Computed values

Within r2SCAN, the (10-10) surface of Al35VN36 (P3m1) is found to have a surface energy of 2.32 J m-2.
SiC (P63) was studied in r2SCAN, where its shear modulus of elasticity equals 189 GPa and its Young's modulus E equals 442 GPa. In experiments on SiC (hexagonal (α), P63mc), the shear modulus is 168.3 GPa (293 K). In experiments on SiC (α, P63mc), the Young's modulus is 466 GPa (ceramic, sintered, Hexoloy).
Ge₃As₂Te₆ (R-3m) was studied in rev-vdW-DF2, where its calculated band gap Eg equals 0.23 eV.
HfCs₂I₄Br₂ (P4₂/mnm) was studied in r2SCAN+rVV10, where its formation energy per atom equals -1.61 eV atom⁻¹.
Within DD-RSH-CAM with spin-orbit coupling, Li2Sn2Te3 (P-3m1) is found to have a calculated band gap Eg of 0.86 eV.
ReCl3 (R-3m) was studied in r2SCAN+rVV10, where its volume per atom equals 25.5 A^3/atom. As measured, it has a volume of 26.13 Å³/atom (diffraction).
CdNa₂SiSe₄ (I-4) was studied in HSE06+D3, where its calculated band gap Eg equals 3.12 eV.
Sc2GeTe (R-3m) was studied in r2SCAN, where its volume per atom equals 23.4 A^3/atom.